YGa2 [P6/mmm, hexagonal]
functional: HSEsol
formation energy: -0.79 eV per atom
experiment: formation enthalpy -204.3 kJ/mol, or -0.7058 eV/atom (powder, high-temperature direct synthesis calorimetry)

orthorhombic silicon monophosphide
functional: PBE0
volume: 23.3 Å³ per atom
experiment: volume 20.64 Å³/atom (293 K, diffraction)

ilmenite iron titanium trioxide [R-3, rhombohedral]
functional: r2SCAN+D3
lattice constant a: 5.072 Å
lattice constant c: 13.704 Å
experiment: a = 5.088, c = 14.18 Å (ilmenite, 298 K, neutron diffraction)

CaB4O7 [P21/c]
functional: BEEF-vdW
lattice constant a: 7.941 Å
lattice constant b: 9.957 Å
lattice constant c: 14.596 Å
cell angle β: 120.85 degrees

MnAl2O4 spinel [Fd-3m]
functional: PBE
bulk modulus: 180 GPa
experiment: bulk modulus 200 GPa (single crystal, Brillouin scattering)

trigonal dilithium hexafluorozirconate
functional: PBE
volume: 11.6 Å³ per atom
experiment: volume 11.09 Å³/atom (diffraction)

alpha-nickel sulphide
functional: r2SCANh
remark: in its own antiferromagnetic order
magnetic moment: 0.00 μB per atom

dipotassium magnesium dicarbonate (K2Mg(CO3)2) [R-3m, rhombohedral]
functional: HSE06+D3
elastic constant C33: 67.7 GPa
elastic constant C44: 10.7 GPa
elastic constant C66: 64.3 GPa

rock-salt RbI [Fm-3m], on the r2SCAN+rVV10 structure
functional: LAK
theoretical least direct gap: 4.39 eV
experiment: band gap 6.1 eV (rocksalt)

MgFe2O4 [Imma]
functional: r2SCAN+U
volume: 10.5 Å³ per atom
experiment: MgFe2O4 (P4122): volume 9.98 Å³/atom (diffraction)

CaZnOS [P63mc]
functional: HSE06
theoretical band gap: 3.97 eV
experiment: band gap 4.27 eV (powder, diffuse reflectance)

beryllonite (sodium beryllium phosphate)
functional: r2SCANh
theoretical band gap: 7.50 eV

gamma′-trinickel aluminide [Pm-3m, cubic]
functional: PBEsol
lattice constant a: 3.521 Å
experiment: a = 3.56 Å (L12, no ternary addition)

spinel MnCr2S4 [Fd-3m]
functional: LDA
longitudinal speed of sound: 5.75 km/s
transverse speed of sound: 2.99 km/s
Debye temperature: 393 K

matlockite-type SrClF [P4/nmm]
functional: vdW-DF3-opt2
formation energy: -3.50 eV per atom

AuTeI [P2_1/c, monoclinic], geometry: r2SCAN-rVV10
functional: QSGW with the vertex
theoretical least direct gap: 1.61 eV
experiment: optical gap 0.9 eV (approximate value, spectral reflectance)

ottemannite ditin trisulfide [Pnma, orthorhombic]
functional: LDA
lattice constant a: 8.606 Å
lattice constant b: 3.754 Å
lattice constant c: 13.613 Å
experiment: a = 8.864, b = 3.747, c = 14.02 Å (diffraction, on the paper's own axes)

wolframite-type magnesium wolframate [P2/c, monoclinic]
functional: HSE06+D3
bulk modulus: 158 GPa
experiment: bulk modulus 144 GPa (single crystal, high-pressure single-crystal diffraction of Macavei and Schulz)

CsCdAuS2 [Cmme, orthorhombic]
functional: r2SCAN+D3
lattice constant a: 6.558 Å
lattice constant b: 13.987 Å
lattice constant c: 6.060 Å
experiment: a = 6.583, b = 14.055, c = 6.037 Å (diffraction, on the paper's own axes)

lanthanum dititanate (La2Ti2O7) [P2_1, monoclinic]
functional: HSE06+D3
electronic permittivity: 4.79

Ba2YTaO6 [Fm-3m]
functional: r2SCAN+rVV10
lattice constant a: 8.433 Å
experiment: a = 8.423 Å (powder, X-ray diffraction)

C14 LaOs2
functional: AM05
volume: 18.6 Å³ per atom
experiment: LaOs2 (Fd-3m): volume 19.29 Å³/atom (diffraction)

rhombohedral BiI3 [R-3], on the r2SCAN+rVV10 structure
functional: PBE0
theoretical least direct gap: 3.74 eV
experiment: smallest direct gap 1.96 eV (single crystal, spectroscopic ellipsometry)

YbCl2 [Pbca]
functional: r2SCAN+D4
lattice constant a: 6.617 Å
lattice constant b: 12.914 Å
lattice constant c: 6.878 Å
experiment: a = 6.7, b = 13.18, c = 6.96 Å (diffraction, on the paper's own axes)